K3Sb (potassium antimonide) (P63/mmc) by PET-MAD-S 1.6 (machine-learned potential) (remark: without LO-TO splitting) → top optical phonon 135 cm-1
ordered ZrSnS3.5Se0.5 (P3m1) by r2SCAN+D3(BJ) → volume 23.3 Å³/atom
In4GaAlN6 (indium gallium aluminum nitride) (P3m1) by RPBE (remark: doubtful: it includes the strain energy of another functional's geometry) → energy of formation -0.17 eV/atom
VMnAl2B2 (vanadium manganese aluminum boride) (Amm2), +2% biaxial strain in (001), no Poisson relaxation by PBEsol → net moment 0.16 μB/atom
ZrSiS (P4/nmm), +1.6% [100] uniaxial strain by PBEsol (remark: without LO-TO splitting) → top optical phonon 356 cm-1; vs experiment: unstrained ZrSiS (tetragonal PbFCl-type, P4/nmm): highest zone-centre phonon 347 cm⁻¹ (single crystal, 300 K, Raman spectroscopy)
RbKS3 (rubidium potassium sulfide) (Cmc21), +1.5% [001] uniaxial strain by LDA → energy relative to the unstrained cell 0.408 meV/atom, uniaxial stress, positive in tension 0.346 GPa
V2HfMoSe8 (vanadium hafnium molybdenum selenide) (Cmmm) by PBE → density of states within about 0.4 eV of the Fermi level 0.678 states/eV per atom, spin polarisation near the Fermi level 28.71 %, largest spin moment on one atom 1.311 μB
LiSb2 (lithium antimonide) (Cmcm), +0.75% (100) biaxial strain by PBEsol → density of states within about 0.2 eV of the Fermi level 0.344 states/eV per atom
InGa2As2Sb (P3m1), +2% (10-10) biaxial strain by LDA → volume 26.5 Å³/atom
SnCdS2 (P4mm) by rSCAN (remark: doubtful: it includes the strain energy of another functional's geometry) → energy of formation -0.33 eV/atom
MnPtTe2 (manganese platinum telluride) (Imm2), +1.2% (001) biaxial strain by PET-OMat-S (machine-learned potential) → volume 22.5 Å³/atom
CoPt2Ni3 (Cm), +1.6% biaxial strain in the (100) plane by MACE-MPA-0 (machine-learned potential) → volume 13.0 Å³/atom
ordered AgGa0.5Al0.5O2 (P-6m2), +1.6% (10-10) biaxial strain by PET-OMat-S (machine-learned potential) → volume 12.2 Å³/atom
Pt-Sn compound PtSn2 (I4/mmm) by PBEsol → density of states within about 0.2 eV of the Fermi level 0.529 states/eV per atom, mean Fermi velocity 8.508 10⁵ m/s
IrCoSi2 (iridium cobalt silicide) (P21), -1.2% [001] uniaxial strain by PBEsol → longest distance from Ir to its first shell of neighbours 2.881 Å, mean transverse strain 0.453 %
InGaP2 (P3m1), +4.5% biaxial strain in the (0001) plane by WC → energy relative to the unstrained cell 40.76 meV/atom, mean in-plane stress, positive in tension 6.022 GPa
Mg-Bi compound Mg3Bi (Pm-3m), lattice fixed to that of Mg3Sb by PET-OMAD-S (machine-learned potential) → bulk modulus 55 GPa
NaCl-type LiH, -2% (001) biaxial strain by MACE-MPA-0 (machine-learned potential) → volume 7.7 Å³/atom; vs experiment: unstrained LiH (Fm-3m): volume 8.16 Å³/atom (diffraction)
Mo-Al compound Mo3Al5 (Pmmm), lattice fixed to that of Ti3Al5 by PBEsol → density of states within about 0.2 eV of the Fermi level 0.889 states/eV per atom
ordered Si0.25Ge0.75C (P-43m), +3% (111) biaxial strain by PBEsol → energy relative to the unstrained cell 30.31 meV/atom, mean in-plane stress, positive in tension 13.37 GPa
Sn2GeSe3 (P-3m1), +1.5% biaxial strain in the (10-10) plane by PET-OMAD-S (machine-learned potential) → volume 24.9 Å³/atom
Hf5ZrN6 (hafnium zirconium nitride) (P-6m2), -3% biaxial strain in (0001), no Poisson relaxation by r2SCAN → density of states within about 0.4 eV of the Fermi level 0.246 states/eV per atom, mean in-plane stress, positive in tension -24.39 GPa
MgSb2TiS6 (R3) by PBEsol → hole mass (harmonic mean over directions) 0.619 m_e
HgMnSSe (P3m1), on the lattice of HgZnSSe by PBEsol (remark: doubtful) → density of states within about 0.2 eV of the Fermi level 0.153 states/eV per atom, spin polarisation near the Fermi level -17.40 %